* Zr3GeN in Cmcm, #63: PET-OMAD-S (machine-learned potential) softest optical mode frequency at q = 0 (negative if unstable) 112.9 cm-1
* PbSn2ZnSe4 in Pmm2, #25, lattice parameters set to PbSn2ZnS4 values: MS0 average DOS within approximately ±0.2 eV of the Fermi level 0.076 states/eV per atom
* HfPd2In in P4/mmm, -1.5% uniaxial strain along [100]: r2SCAN softest optical mode frequency at q = 0 (negative if unstable) 83.50 cm-1
* YCo2B2 in Fddd, #70: PBEsol bulk modulus K 188 GPa
* PbZnSTe in I-4m2, #119: r2SCAN (remark: doubtful: the gap is so narrow that the bands may be crossed or inverted) calculated VBM–CBM gap 0.09 eV
* ordered Si0.4Ge0.6 in R3m, #160, P = 6 GPa: HSE06 calculated VBM–CBM gap 0.99 eV [expt.: Si0.4Ge0.6 (alloy, amorphous): optical gap = 1.41 eV (film, hydrogenated alloy)]
* TaCu3 in Pmmn, #59: BEEF-vdW average volume per atom 13.6 Å³/atom
* PbCoS2 in P4/nmm, spins alternating (110) planes: AM05 average DOS within approximately ±0.4 eV of the Fermi level 0.566 states/eV per atom
* Al3P2As in P3m1, #156: optB88-vdW average electron effective mass 0.33 mₑ
* Cu3Co in Immm: r2SCAN magnetic moment per atom 0.46 Bohr magnetons per atom
* Ir7Sn in Fm-3m: PET-MAD-S 1.6 (machine-learned potential) bulk modulus K 280 GPa
* Fe2BC3 in Fmm2: r2SCAN (remark: doubtful) average volume per atom 8.0 Å³/atom
* C22H12S2 in P1: SCC-DFTB+LJ (tight binding) hole eff. mass (directional harmonic avg.) 3.793 mₑ
* VAu2 in Cmcm, #63: HSE06 average volume per atom 17.0 Å³/atom [expt.: volume = 15.93 Å³/atom (diffraction)]
* TiAu4 in I4/m, #87, (001) biaxial strain, ε = -1%: HSE06 (remark: doubtful: the average over energy may be far from the value at the Fermi level itself, and can even change the other way) average DOS within approximately ±0.2 eV of the Fermi level 0.386 states/eV per atom
* Ca2Nb2O7 in C2/m, #12, (001) biaxial strain, ε = -1%: PBEsol elastic strain energy 1.383 meV atom⁻¹, half-trace of the in-plane stress tensor (compression negative) -1.299 GPa